Calculated properties

1. Mn2PCl (P3m1), ↑↓↑↓ spin stacking of (11-20) planes: revPBE magnetization M 0.00 μ_B/atom
2. Ti2CrN3 (Immm): optB86b-vdW magnetization M 0.31 μ_B/atom
3. SmPdGa3 (I-4m2): PBE magnetization M 1.17 μ_B/atom
4. alpha-VSO5, ferromagnetic order: PBE+U magnetization M 0.14 μ_B/atom
5. LaCo2As2 (I4/mmm), -1.5% biaxial strain in the (001) plane: LDA magnetization M 0.27 μ_B/atom; vs measured: unstrained LaCo2As2 (I4/mmm): saturation moment per atom = 0.2 μB (single crystal, 2 K, magnetization against field)
6. CoBi2MnO6 (C2/c): r²SCAN magnetization M 0.60 μ_B/atom
7. SrBaRhO4 (I4mm), +2.4% biaxial strain parallel to (001): r²SCAN (remark: doubtful) magnetization M 0.16 μ_B/atom
8. MgFeO2 (R-3m), +1.6% biaxial strain parallel to (0001): PBE magnetization M 1.00 μ_B/atom
9. Fe2GaO4 (Imma): PBE+U magnetization M 0.14 μ_B/atom; vs measured: Fe2GaO4 (spinel, Fd-3m): saturation moment per atom = 0.679 μB (quenched)
10. IrCo (R-3m): r²SCAN+rVV10 (remark: not the ground state) magnetization M 1.32 μ_B/atom
11. MgMnZr2O6 (R3): r²SCAN magnetization M 0.00 μ_B/atom
12. ZrFe6Ge6 (P6/mmm), +1.2% biaxial strain parallel to (11-20): r²SCAN magnetization M 1.13 μ_B/atom
13. VNbO4 (Pmma), ↑↓↑↓ spin stacking of (010) planes: r²SCAN+rVV10 magnetization M 0.00 μ_B/atom
14. MnFePtNi5 (P4/mmm): PBEsol magnetization M 1.22 μ_B/atom
15. cubic K2ReBr6 (Fm-3m), +1% biaxial strain parallel to (111): HSE06@PBE (remark: not the ground state) magnetization M 0.33 μ_B/atom
16. Sr2CrTeO6 (P-1): r²SCAN magnetization M 0.00 μ_B/atom
17. TlAu2CrF6 (Fm-3m): r²SCAN magnetization M 0.00 μ_B/atom
18. MnTe (Fm-3m), +0.5% biaxial strain parallel to (111): RPBE (remark: not the ground state) magnetization M 2.40 μ_B/atom
19. CrMnV2O8 (C2/m), +1% biaxial strain in the (001) plane: LDA magnetization M 0.58 μ_B/atom
20. Na3Li3NiO4 (P63mc): r²SCAN magnetization M 0.18 μ_B/atom
21. PtFe3 (P4/mmm): rSCAN magnetization M 2.28 μ_B/atom; vs measured: PtFe3 (Cu3Au (L1_2) type, ordered, Pm-3m): saturation moment per atom = 2.2 μB (extrapolated to 0 K, magnetization)
22. Cs4CrPtF12 (R-3m): r²SCAN magnetization M 0.11 μ_B/atom
23. MnSe (Fm-3m): PBE magnetization M 2.32 μ_B/atom
24. MnO2 (P42nm), -1.5% biaxial strain in the (001) plane: r²SCAN magnetization M 0.00 μ_B/atom